Simulation summary

Experimentally, SmBi (Fm-3m) has a bulk modulus of 68 GPa (synchrotron powder XRD under pressure at room temperature). rock salt samarium bismuthide was studied in r2SCAN+rVV10, where its shear modulus equals 35.9 GPa, its Young's modulus equals 89.6 GPa, its Poisson ratio equals 0.25, its density equals 9.16 g/cm³, its hydrostatic bulk modulus equals 59.3 GPa and its universal anisotropy index equals 1.5.

Ag3Pt2 in R-3m, no. 166 was studied in r²SCAN, where its shear modulus equals 53.0 GPa, its Young's modulus equals 144 GPa, its Poisson ratio equals 0.35, its density equals 14.7 g/cm³, its hydrostatic bulk modulus equals 164 GPa and its universal anisotropy index equals 1.6.

BiIn2Se4 in I4/m, no. 87 was studied in r2SCAN+rVV10, where its shear modulus equals 14.8 GPa, its Young's modulus equals 36.4 GPa, its Poisson ratio equals 0.23, its density equals 6.03 g/cm³, its hydrostatic bulk modulus equals 21.6 GPa and its universal anisotropy index equals 1.3.

Within r²SCAN, Ca3NaO6Ru in R-3c, no. 167 is found to have a shear modulus of 62.9 GPa, a Young's modulus of 159 GPa, a Poisson ratio of 0.27, a density of 4.15 g/cm³, a hydrostatic bulk modulus of 113 GPa and a universal anisotropy index of 0.22.

B2Co2Zr in I4/mmm, no. 139 was studied in r²SCAN, where its shear modulus equals 172 GPa, its Young's modulus equals 417 GPa, its Poisson ratio equals 0.21, its density equals 7.50 g/cm³, its hydrostatic bulk modulus equals 242 GPa and its universal anisotropy index equals 0.37.

Within r²SCAN, HfZrIrCu in F-43m is found to have a shear modulus of 42.8 GPa, a Young's modulus of 118 GPa, a Poisson ratio of 0.39, a density of 12.6 g/cm³, a hydrostatic bulk modulus of 172 GPa and a universal anisotropy index of 0.12.

FeTiZr in Imma, no. 74 was studied in r²SCAN, where its shear modulus equals 48.5 GPa, its Young's modulus equals 127 GPa, its Poisson ratio equals 0.31, its density equals 6.39 g/cm³, its hydrostatic bulk modulus equals 108 GPa and its universal anisotropy index equals 0.59.

Within r²SCAN, CuFeCrSe4 in P4122 is found to have a shear modulus of 31.0 GPa, a Young's modulus of 81.8 GPa, a Poisson ratio of 0.32, a density of 5.94 g/cm³, a hydrostatic bulk modulus of 75.5 GPa and a universal anisotropy index of 0.04.

In the lab, ZnS (F-43m) shows a Young's modulus of 74.5 GPa (Cleartran) and a Poisson's ratio of 0.28 (Cleartran). In the lab, ZnS (sphalerite, F-43m) shows a bulk modulus of 75.2 GPa (isotropic polycrystal average). In the lab, ZnS (wurtzite, P63mc) shows a density of 4.09 g/cm³ (natural mineral). In the lab, ZnS (β, F-43m) shows a shear modulus of 31.2 GPa. ZnS in R3m was studied in r²SCAN, where its shear modulus equals 35.8 GPa, its Young's modulus equals 93.1 GPa, its Poisson ratio equals 0.30, its density equals 4.13 g/cm³, its hydrostatic bulk modulus equals 78.4 GPa and its universal anisotropy index equals 0.18.

Y7Ir2Se2 in Imm2 was studied in r²SCAN, where its shear modulus equals 35.4 GPa, its Young's modulus equals 91.3 GPa, its Poisson ratio equals 0.29, its density equals 7.00 g/cm³, its hydrostatic bulk modulus equals 71.1 GPa and its universal anisotropy index equals 0.34.

Al2Pd9Zr in P4/mmm, no. 123 was studied in r²SCAN, where its shear modulus equals 64.6 GPa, its Young's modulus equals 173 GPa, its Poisson ratio equals 0.34, its density equals 10.2 g/cm³, its hydrostatic bulk modulus equals 182 GPa and its universal anisotropy index equals 1.3.

Au2RhSc in P4/mmm, no. 123 was studied in r²SCAN, where its shear modulus equals 62.3 GPa, its Young's modulus equals 166 GPa, its Poisson ratio equals 0.33, its density equals 13.6 g/cm³, its hydrostatic bulk modulus equals 166 GPa and its universal anisotropy index equals 0.73.